Calculated properties

La2CeAs3 (I4/mmm) by r2SCAN meta-GGA => V/N 29.3 Å3/atom
CdNi2O4 (I41/amd) by r2SCAN+U+rVV10 => V/N 10.9 Å3/atom
BiThY (No. 129) by r2SCAN+rVV10 => V/N 30.6 Å3/atom
B<sub>2</sub>C<sub>8</sub>Nb<sub>9</sub> (No. 166) by r2SCAN meta-GGA => V/N 10.9 Å3/atom
Th3B2C3 (P2/m) by DFT (PBEsol) => V/N 15.4 Å3/atom
Be<sub>4</sub>CoNi<sub>3</sub> (No. 123) by r2SCAN meta-GGA => V/N 8.6 Å3/atom
ZrAs (P63/mmc) by DFT (PBE) => V/N 21.0 Å3/atom
Br<sub>5</sub>KLi<sub>4</sub> (No. 4) by r2SCAN+rVV10 => V/N 27.6 Å3/atom
BErIr<sub>3</sub> (No. 221) by DFT (PBE) => V/N 14.9 Å3/atom
K2CuFeF6 (I4/mmm) by r2SCAN+U => V/N 13.7 Å3/atom
tetragonal U2As3Se (P4mm) by r2SCAN meta-GGA => V/N 22.5 Å3/atom
CoLuPb (No. 189) by r2SCAN meta-GGA => V/N 20.1 Å3/atom
Cu<sub>5</sub>LuS<sub>4</sub> (No. 10), spin polarization neglected by DFT (PBE) => V/N 16.9 Å3/atom
Rb3Cr4F12 (R-3m) by r2SCAN+U => V/N 14.9 Å3/atom
N<sub>2</sub>Se<sub>3</sub>Tb<sub>4</sub> (No. 12) by DFT (PBE) => V/N 23.5 Å3/atom [measured: volume 23.02 Å³/atom (diffraction)]
CaSi5P5F2 (R3m) by r2SCAN+rVV10 => V/N 19.1 Å3/atom